tetragonal intermetallic CoSn$_{2}$ (I4/mcm), uniaxial strain ∥ [100]: +1%
functional: DFT (r2SCAN)
theoretical band-gap energy: 0.0 eV

Zr2OsCo (R-3m)
functional: DFT (PBEsol)
remark: not the ground state
theoretical band-gap energy: 0.0 eV

Zn2SSe (Cm), +0.5% uniaxial strain along [100]
functional: DFT (r2SCAN)
average volume per atom: 21 Å^3/atom

monoclinic La$_{4}$PtPS$_{2}$ (P2/m)
functional: PET-OMat-S (machine-learned potential)
remark: without LO-TO splitting
highest phonon wavenumber at q = 0 (without LO–TO splitting): 261 cm⁻¹

tetragonal CaNiCl$_{4}$ (calcium nickel chloride) (I4/mcm)
functional: hybrid DFT (HSE06)
remark: doubtful: two programs disagree under PBEsol
theoretical band-gap energy: 3.0 eV

hexagonal MgSnSeTe (P6$_{3}$mc)
functional: DFT (LDA)
conduction-band effective mass: 0.32 m_e

triclinic MoCo$_{3}$SiGe$_{3}$ (P1)
functional: DFT (r2SCAN)
lattice parameter a: 4.668 Å
cell parameter along the b axis: 4.687 Å
c-axis lattice parameter: 4.696 Å
density ρ: 8.384 g/cm^3
avg. NN distance r$_{NN}$: 2.352 Å
shortest bond length from Mo to its first coordination sphere: 2.441 Å

monoclinic C$_{2}$H$_{6}$Hg (P2$_{1}$/c)
functional: r²SCAN+rVV10
conduction-band effective mass: 0.82 m_e

rhombohedral Ge$_{7}$Si$_{6}$C$_{3}$ (R3m), P = 6 GPa
functional: GFN1-xTB (tight binding)
density of states N(E) averaged over approximately E$_{F}$ ± 0.4 eV: 0.124 states/eV per atom

C6H14N4O4Te2 (P-1)
functional: RS-DDH
theoretical band-gap energy: 3.9 eV

orthorhombic GeCl$_{2}$F$_{3}$I (Cmce)
functional: HSE06+D3
remark: doubtful: it relaxed to a cell whose proportions differ from the given one's by over 8%
average volume per atom: 25 Å^3/atom

monoclinic TaNiSi$_{3}$ (tantalum nickel silicide) (P2/m)
functional: DFT (PBEsol)
density ρ: 7.671 g/cm^3
avg. NN distance r$_{NN}$: 2.255 Å
lattice parameter a: 3.867 Å
cell parameter along the b axis: 3.620 Å
c-axis lattice parameter: 10.20 Å
β (conventional cell): 100.7 degrees

rhombohedral Mg$_{2}$Zn$_{2}$SSe$_{3}$ (R3m)
functional: MS2
remark: doubtful: it includes the strain energy of another functional's geometry
E$_{f}$: -1.0 eV per atom

hexagonal Zr$_{2}$SiC (P6$_{3}$/mmc)
functional: hybrid DFT (HSE06)
E$_{f}$: -0.9 eV per atom

orthorhombic PbCu$_{3}$InS$_{4}$ (lead copper indium sulfide) (Ama2)
functional: DFT (PBEsol)
conduction-band effective mass: 0.41 m_e

orthorhombic intermetallic Mg$_{2}$LaPt (Cmcm)
functional: DFT (r2SCAN)
E$_{f}$: -0.8 eV per atom

HfTiPtS6 (Cm)
functional: BEEF-vdW
remark: doubtful
conduction-band effective mass: 0.78 m_e

triclinic C$_{8}$H$_{7}$BrO$_{2}$ (P$\bar{1}$)
functional: rVV10
remark: doubtful
hole effective mass m$_{h}$* harmonically averaged over directions: 2.947 m_e

trigonal intermetallic CoNi$_{2}$Sn$_{3}$ (P$\bar{3}$m1)
functional: DFT (PBEsol)
E$_{f}$: 0.0 eV per atom

tetragonal intermetallic TiNiZn$_{5}$ (P4/mmm)
functional: DFT (r2SCAN)
average volume per atom: 15 Å^3/atom

orthorhombic intermetallic Fe$_{2}$Ni$_{5}$Pd$_{5}$ (Pmm2), ordered Pmm2 structure with 38% unlike-atom pairs
functional: EAM (force field)
average volume per atom: 13 Å^3/atom

monoclinic In$_{3}$GaPAs$_{3}$ (Cm)
functional: BEEF-vdW
average volume per atom: 28 Å^3/atom

cubic intermetallic TiCu$_{2}$Ga (Fm$\bar{3}$m)
functional: DFT (r2SCAN)
density of states N(E) averaged over approximately E$_{F}$ ± 0.2 eV: 0.389 states/eV per atom
average Fermi velocity: 5.395 10⁵ m/s
arithmetic mean of the Voigt and Reuss shear moduli: 51.83 GPa
VRH-averaged elastic modulus E: 139.4 GPa
C11: 175.2 GPa
C12: 137.0 GPa

tetragonal intermetallic Ir$_{3}$Pt$_{2}$Al$_{5}$ (P4/mmm), (001) in-plane biaxial strain of -1%
functional: OFR2
density of states N(E) averaged over approximately E$_{F}$ ± 0.2 eV: 0.244 states/eV per atom
strain energy E$_{s}$: 2.032 meV per atom
average of the two in-plane principal stresses (tension taken as positive): -2.748 GPa

tetragonal PuNTe (P4/nmm), ε$_{biax}$ = +3% in the (001) plane, all other strains zero
functional: SevenNet-l3i5 (machine-learned potential)
strain energy E$_{s}$: 66.16 meV per atom
average of the two in-plane principal stresses (tension taken as positive): 19.18 GPa

orpiment (As$_{2}$S$_{3}$) (P2$_{1}$/c), uniaxial strain ∥ [001]: -2.4%
functional: GW (G0W0@HSE06)
theoretical band-gap energy: 3.0 eV
measured: unstrained As2S3 (monoclinic, P21/c): band gap = 2.5 eV

tetragonal intermetallic MnFe$_{3}$Ni$_{12}$ (P4/mmm), at the lattice parameters of MnPd$_{3}$Ni$_{12}$
functional: DFT (PBEsol)
density of states N(E) averaged over approximately E$_{F}$ ± 0.4 eV: 0.861 states/eV per atom
spin polarization near E$_{F}$: -44.62 %
arithmetic mean of the Voigt and Reuss shear moduli: 91.61 GPa
VRH-averaged elastic modulus E: 231.1 GPa
C11: 238.9 GPa
C12: 120.5 GPa

orthorhombic CsCdZn$_{3}$As$_{3}$ (cesium cadmium zinc arsenide) (Pmm2)
functional: DFT (r2SCAN)
E$_{f}$: -0.4 eV per atom

tetragonal USiO$_{4}$ (I4$_{1}$/amd)
functional: PBEsol+SOC
total magnetic moment per atom: 0.3 Bohr magnetons per atom

epsilon-Au$_{3}$In
functional: vdW-DF-cx
density of states N(E) averaged over approximately E$_{F}$ ± 0.2 eV: 0.304 states/eV per atom

orthorhombic HfSi$_{2}$O$_{6}$ (C222), P = 5 GPa
functional: HSE06@PBE
theoretical band-gap energy: 6.8 eV

orthorhombic LaVO$_{3}$ (lanthanum vanadium oxide) (Imma)
functional: PET-OMat-S (machine-learned potential)
average volume per atom: 13 Å^3/atom
measured: LaVO3 (Pnma): volume = 12.08 Å³/atom (diffraction)